As measured, Si3N4 (P63/m) has a formation enthalpy of -828 kJ/mol, or -1.226 eV/atom (powder, 298.15 K, fluorine combustion calorimetry). Within DFT (PBE), beta-silicon nitride (P63/m, No. 176) is found to have an E_f of -1.11 eV/atom.

Within DFT (PBEsol), Na6O2BrI (P4/mmm) is found to have a hole conductivity effective mass (directional harmonic mean) of 1.274 m_0.

VFe8Zn3O16 (P-4m2, No. 115) was studied in PBE+U, where its net magnetic moment μ equals 1.32 μB/atom.

Within DFT (PBE), VNbMo2O10 (P4mm, No. 99) is found to have an E_f of -2.20 eV/atom.